{"formula": "Rb2InCrF6", "sg": "Fm-3m", "xc": "PBE+U", "V/N [A^3/atom]": 18.9}
{"formula": "rubidium-intercalated graphite (RbC8)", "case": "+1.2% [010] uniaxial strain", "xc": "revPBE", "remark": "doubtful", "N(E) within ~0.4 eV of EF [states/eV per atom]": 0.182}
{"formula": "hexagonal Zr6AlSiC4", "sg": "P-6m2", "xc": "DFT (PBE)", "formation energy [eV/atom]": -0.85}
{"formula": "LiAlS2", "sg": "R-3m", "xc": "DFT (LDA)", "B0 [GPa]": 71}
{"formula": "orthorhombic BiVSe4", "sg": "Cmcm", "xc": "DFT (r2SCAN)", "theoretical Eg [eV]": 0.30}
{"formula": "YFeNi4Se8", "sg": "F-43m", "case": "at 4.5 GPa", "xc": "DFT (PBEsol)", "N(E) within ~0.4 eV of EF [states/eV per atom]": 0.707, "spin polarisation of the electronic states near the Fermi level [%]": -17.35, "maximum spin magnetic moment on a single atom [μB]": 2.656}
{"formula": "monoclinic MnFePt", "sg": "Cm", "xc": "vdW-DF", "N(E) within ~0.4 eV of EF [states/eV per atom]": 1.195, "maximum spin magnetic moment on a single atom [μB]": 2.790}
{"formula": "cubic nickel monoselenide", "sg": "Fm-3m", "xc": "PET-OMAD-S (machine-learned potential)", "shear modulus (VRH average) [GPa]": 35.27, "Young's modulus (Voigt–Reuss–Hill average) [GPa]": 96.98, "C11 [GPa]": 258.5, "C12 [GPa]": 64.31, "C44 [GPa]": 15.02, "νH": 0.375}
{"formula": "SiC", "sg": "P63/mmc", "xc": "rev-vdW-DF2", "remark": "without LO-TO splitting", "highest Γ-point phonon frequency [cm-1]": 996, "experimental value": "SiC (3-layer polytype, F-43m): highest zone-centre phonon = 795 cm⁻¹ (Raman)"}
{"formula": "γ-trigermanium tetranitride", "case": "-1.5% [001] uniaxial strain", "xc": "DFT (PBEsol)", "E(ε) − E(0) [meV/atom]": 2.207, "applied uniaxial stress (σ > 0 for tension) [GPa]": -4.350}
{"formula": "SnGe2", "sg": "C2/m", "case": "+3% biaxial strain in the (001) plane", "xc": "GFN1-xTB (tight binding)", "E(ε) − E(0) [meV/atom]": 15.44, "average in-plane stress (σxx + σyy)/2 (tensile > 0) [GPa]": 2.965}
{"formula": "rhombohedral In4GaP3Sb2", "sg": "R3m", "xc": "SCAN", "remark": "doubtful: it includes the strain energy of another functional's geometry", "formation energy [eV/atom]": -0.18}
{"formula": "orthorhombic Sc2Pt3Si2", "sg": "Pbam", "case": "+2.25% (010) biaxial strain", "xc": "PET-OMAD-S (machine-learned potential)", "E(ε) − E(0) [meV/atom]": 15.56, "average in-plane stress (σxx + σyy)/2 (tensile > 0) [GPa]": 6.700}
{"formula": "4H-metallic silver", "case": "+4.5% shear deformation between [0001] and [11-20]", "xc": "rSCAN", "remark": "doubtful: the differences between the cells may be largely numerical noise or rounding", "N(E) within ~0.2 eV of EF [states/eV per atom]": 0.261}
{"formula": "hexagonal germanium disulphide", "sg": "P6_222", "xc": "DFT (PBE)", "electron effective mass [m_e]": 0.17}
{"formula": "tetragonal Th3Ge2", "sg": "P4/mbm", "xc": "DFT (PBEsol)", "remark": "without LO-TO splitting", "highest Γ-point phonon frequency [cm-1]": 192}
{"formula": "hcp elemental tantalum", "xc": "CHGNet 0.3.0 (machine-learned potential)", "remark": "doubtful: it relaxed to a cell whose proportions differ from the given one's by over 8%", "V/N [A^3/atom]": 18.8, "experimental value": "Ta (P-421m): volume = 18.41 Å³/atom (diffraction)"}
{"formula": "Sc3GaP4", "sg": "Cm", "xc": "DFT (PBEsol)", "ρ [g/cm³]": 2.836, "average nearest-neighbor distance [angstrom]": 2.455, "length of lattice vector a [angstrom]": 13.62, "lattice constant b [angstrom]": 4.001, "unit-cell edge length c [angstrom]": 7.158, "lattice angle β of the conventional cell [deg]": 99.51}
{"formula": "TiTaO4", "sg": "Cmmm", "xc": "DFT (PBEsol)", "N(E) within ~0.2 eV of EF [states/eV per atom]": 0.562, "spin polarisation of the electronic states near the Fermi level [%]": 41.78, "maximum spin magnetic moment on a single atom [μB]": 0.322}
{"formula": "pretulite (scandium(III) phosphate)", "case": "+0.5% (001) biaxial strain", "xc": "hybrid DFT (HSE06)", "theoretical Eg [eV]": 6.70, "experimental value": "unstrained ScPO4 (I41/amd): optical gap = 7.5 eV (powder, exciton peak in VUV luminescence excitation spectrum)"}
{"formula": "rhombohedral NiFe", "sg": "R-3m", "xc": "DFT (PBEsol)", "N(E) within ~0.2 eV of EF [states/eV per atom]": 0.906, "Fermi velocity averaged over the Fermi surface [10⁵ m/s]": 3.426, "spin polarisation of the electronic states near the Fermi level [%]": -57.81, "maximum spin magnetic moment on a single atom [μB]": 2.504, "experimental value": "NiFe (alloy, Fm-3m): ordered moment = 2.6 μB (for Fe, neutron diffuse scattering)"}
{"formula": "TlPbI3", "sg": "Cmcm", "case": "+4.5% shear strain between [001] and [100]", "xc": "DFT (r2SCAN)", "minimum optical phonon frequency ω_min at the Γ point (imaginary modes negative) [cm-1]": 11.18, "relative permittivity εr (electronic contribution, averaged over directions)": 5.878, "direction-averaged n(0)": 2.424}
{"formula": "triclinic Ni2B2O5", "sg": "P-1", "xc": "PBE+U", "net spin moment [μB per atom]": 0.22}
{"formula": "ZrSSe", "case": "2D sheet, +1% equibiaxial in-plane strain", "xc": "rSCAN", "theoretical Eg [eV]": 1.22}